cubic Pd6Ca5Ge6 (Im-3m); r2SCAN; Pd-site V_zz -6.80 ×10²¹ V/m²; EFG asymmetry parameter η at the Pd site 0.00; absolute value of eQV_zz/h at the palladium nucleus 109 MHz; position of the highest-frequency peak in the palladium NQR spectrum 32.6 MHz; Ge-site V_zz -0.27 ×10²¹ V/m²; EFG asymmetry parameter η at the Ge site 0.00
rhombohedral gallium oxide (R-3); r2SCAN; electron effective mass in the ab plane 0.26 m0; electron effective mass along c 0.29 m0 [expt.: Ga2O3 (beta, monoclinic, C2/m): electron mass 0.28 m_e; Ga2O3 (β, C2/m): electron mass 0.28 m_e (isotropic average, n-type, optical Hall effect)]
triclinic C16H30NiO6 (P-1); r2SCAN+rVV10; atomic volume 8.0 Å³/atom
K4BaGe3O9 (C2); r2SCAN; K 3p orbital occupancy per atom 6.0; occupied K 3p band center relative to the valence band maximum -11.69 eV; Ba 5p orbital occupancy per atom 5.9; occupied Ba 5p band center relative to the valence band maximum -9.90 eV; Ge 4s orbital occupancy per atom 0.6; occupied Ge 4s band center relative to the valence band maximum -6.57 eV
rhombohedral VInF6 (R-3); r2SCAN+U; effective density of states in the valence band at room temperature 2e+21 cm^-3; valence-band separation E_v1 − E_v2 within the VBM spin channel 0.00 eV
tetragonal Ga2AuPd7 (I4/mmm); r2SCAN; ε_1 at 633 nm -5.2; ε_2 at 633 nm 17
tetragonal SnPd2SrSb (P4/nmm); r2SCAN; width of the hyperbolic frequency range 0.00 eV; interband ε_2 averaged over 800–2500 nm 26
tetragonal PdCeSb2 (P4/nmm); r2SCAN; Ce 5d orbital occupancy per atom 2.2; centroid of the occupied Ce 5d PDOS (E_F = 0) -2.56 eV; Ce 4f orbital occupancy per atom 1.2; centroid of the occupied Ce 4f PDOS (E_F = 0) -0.43 eV; Pd 4d orbital occupancy per atom 9.3; centroid of the occupied Pd 4d PDOS (E_F = 0) -3.18 eV